Calculations on a neutral Au vacancy in YAuO2 (R-3m) (28-atom cell) with HSEsol yield a calculated maximum bandgap in the neighbourhood of the Fermi energy of 3.737 eV, a calculated E_gap (HOMO-LUMO) of 0.000 eV, a net magnetic moment of the simulation cell (spin only) of 1 μ_B and a largest local magnetic moment (spin contribution) of 0.138 μ_B.
Calculations on a (101)-oriented plutonium ditelluride surface (#129) (7.8 Å film) with PBEsol yield an E_vac − EF of 4.9 eV.
Calculations on 1T-TaS2 (P-3m1) with r2SCAN+rVV10+SOC yield a near-Fermi-level density of states (DOS, window half-width ≈ 0.4 eV) of 0.463 states/eV per atom.
Calculations on a (11-20)-oriented B4PAs2Sb surface (#160) (6.8 Å film) with HSE06 yield an E_vac − E_VBM of 5.6 eV.
Calculations on a Cu_Ga center in Ba3Ga2Al3 (#194) (1 in 8) with r²SCAN yield a ΔE_sub of 1.0 eV.
Calculations on a Hf_Y center (site 2 of 2) in YHBrI (#187) (1 in 8) with optB88-vdW yield a calculated maximum bandgap in the neighbourhood of the Fermi energy of 2.767 eV and a calculated E_gap (HOMO-LUMO) of 0.000 eV.
Calculations on rock-salt chromium(III) nitride (#225) with r²SCAN (remark: not the ground state) yield a near-Fermi-level density of states (DOS, window half-width ≈ 0.4 eV) of 0.470 states/eV per atom, a spin polarisation of the electronic states near the Fermi level of 84.62 % and a largest local magnetic moment (spin contribution) of 2.861 μ_B. Experimentally, it has an ordered moment of 2.4 μB (for Cr, in the orthorhombic phase below the Néel point, by neutron diffraction).
Calculations on a (001)-oriented Nb5Ru6Pt surface (#71) (19.0 Å film) with HSE06 yield an E_vac − EF of 4.6 eV.